Computed values

Crystal; Space group; Case; Method; Remark; Result; lab value
Hg3SnPb2As3Sb3; Cm; -; SG4; -; volume 31.8 Å³/atom; -
tetragonal Co4Cu3; I4/mmm; -; EAM (force field); without LO-TO splitting; top zone-centre optical mode 297 1/cm; -
Hf4ZrS10; P-3m1; -; PBE0-1/3; -; calculated minimum direct band gap 3.669 eV; -
orthorhombic Cs3NbO4; Imm2; +1.5% (001) biaxial strain; PBEsol; -; volume 26.0 Å³/atom; -
rhombohedral PtNi2Ge4; R-3m; +2.4% biaxial strain in (0001), no Poisson relaxation; optPBE-vdW; -; calculated E_gap 0.00 eV; -
rhombohedral Sc4PdNi3; R-3m; -; PBEsol; -; DOS within ~0.2 eV of E_F 0.679 states/eV per atom; -
rhombohedral NaUN4; R-3m; -; r2SCAN; -; volume 13.2 Å³/atom; -
hexagonal Ru7Ge3Si; P-6m2; -; HSE06; doubtful; volume 14.7 Å³/atom; -
hexagonal ordered SrAuP0.5As0.5; P-6m2; ε = +2.4% along [11-20], all other strain components zero; r2SCAN; -; "strain energy per atom 6.199 meV/atom; stress along the uniaxial loading direction (positive for tension) 3.438 GPa"; -
rhombohedral Gd2Rh3Al; R-3m; -; PBEsol+SOC; -; "DOS within ~0.2 eV of E_F 0.460 states/eV per atom; largest local spin magnetic moment μ_spin 6.763 μ_B; largest absolute orbital contribution to an atom's magnetic moment 0.038 μ_B"; -
TiRhPtCu; Pmmm; -; r2SCAN; -; "lattice parameter a 3.526 Å; b 3.875 Å; lattice constant c 4.038 Å; crystal density 12.32 g/cc; average distance from each atom to its closest neighbor 2.620 Å; minimum distance from Ti to its nearest neighbors 2.620 Å"; -
Bi3InS6; R3m; at 0.5 GPa; r2SCAN+D3(BJ); -; "lattice parameter a 3.949 Å; lattice constant c 54.97 Å; crystal density 6.269 g/cc; average distance from each atom to its closest neighbor 2.713 Å; minimum distance from In to its nearest neighbors 2.551 Å; longest In bond length in the first coordination shell 2.838 Å"; -
ThCr2Si2-type NpCo2Si2; -; -; LDA; not the ground state; volume 13.7 Å³/atom; -
Ba2PbTeO6; C2/m; -; HSE06; -; volume 16.2 Å³/atom; -
Mn4ZnGaN2; P-6m2; -; r2SCAN; -; net spin moment 1.40 μB per atom; -
orthorhombic Ag3Ba2SrAsSb2; Amm2; -; r2SCAN; -; formation energy from the elements -0.78 eV per atom; -
orthorhombic CeAuOS; Cmme; applied [010]–[001] shear of +3.6%; PBEsol; -; "spin polarisation in the vicinity of the Fermi level 77.09 %; largest local spin magnetic moment μ_spin 0.717 μ_B; strain energy per atom 0.914 meV/atom; shear stress τ 0.426 GPa"; -
tetragonal FeIn2S4; I-4; -; PBEsol; -; net spin moment 0.57 μB per atom; -
HgZn3Se3Te; Imm2; -; GW (G₀W₀@r2SCAN); -; calculated E_gap 1.05 eV; -
orthorhombic BaSrCdLaTe4; Imma; Imma atomic arrangement with 100% mixed pairs; HSE06; -; calculated E_gap 0.00 eV; -
hexagonal NbS; P-6m2; -; LDA; -; volume 14.8 Å³/atom; volume 15.55 Å³/atom (diffraction)
15R-SiC; R3m; +0.8% uniaxial deformation along [1-100]; mBJ; -; calculated minimum direct band gap 4.211 eV; unstrained SiC (3C, F-43m): smallest direct gap 6.0 eV (298 K)
Mg2SnZnO4; P2/m; -; HSE06; -; "minimum distance from Zn to its nearest neighbors 2.133 Å; longest Zn bond length in the first coordination shell 2.133 Å"; -
cubic CsMnC3N3; Fm-3m; -; PBEsol; -; volume 15.5 Å³/atom; -